Benchmark for lanarkite (Pb2O(SO4))

Volume. Measurements give 15.39 Å³/atom (diffraction) and 15.61 Å³/atom (diffraction). Calculations give 15.5 Å³/atom with PBEsol, 15.54 Å³/atom with PET-OMAD-S (machine-learned potential), 15.26 Å³/atom with r2SCAN+rVV10, 16.78 Å³/atom with MACE-MPA-0 (machine-learned potential), 16.14 Å³/atom with HSE06, 15.72 Å³/atom with r2SCAN, 16.64 Å³/atom with PBE, 15.89 Å³/atom with LAK, 15.55 Å³/atom with r2SCAN0, 16.28 Å³/atom with PW91, 15.27 Å³/atom with SCAN and 16.53 Å³/atom with SevenNet-l3i5 (machine-learned potential).

Formation energy. Experiment gives -280 kcal/mol, or -1.518 eV/atom (formation enthalpy, lanarkite), -1182 kJ/mol, or -1.531 eV/atom (formation enthalpy, lanarkite, 298 K), -1182 kJ/mol, or -1.5313 eV/atom (formation enthalpy, 298 K) and -1157.4 kJ/mol, or -1.4995 eV/atom (formation enthalpy, lanarkite, 298.15 K). Calculations give -1.393 eV/atom with PBE, -1.526 eV/atom with r2SCAN, -1.482 eV/atom with PBEsol, -1.404 eV/atom with SevenNet-l3i5 (machine-learned potential), -1.715 eV/atom with LAK, -1.598 eV/atom with SCAN, -1.406 eV/atom with HSE06, -1.304 eV/atom with PW91, -1.566 eV/atom with r2SCAN+rVV10, -1.57 eV/atom with MACE-MPA-0 (machine-learned potential) and -1.526 eV/atom with r2SCAN0.

Density. Measurements give 7.02 g/cm³, 7.08 g/cm³ (lanarkite, X-ray density from cell), 6.92 g/cm³ (lanarkite, single crystal, flotation) and 6.923 g/cm³ (lanarkite, artificial material). Calculations give 6.77 g/cm³ with HSE06, 6.95 g/cm³ with r2SCAN, 6.57 g/cm³ with PBE, 7.16 g/cm³ with r2SCAN+rVV10 and 7.03 g/cm³ with r2SCAN0.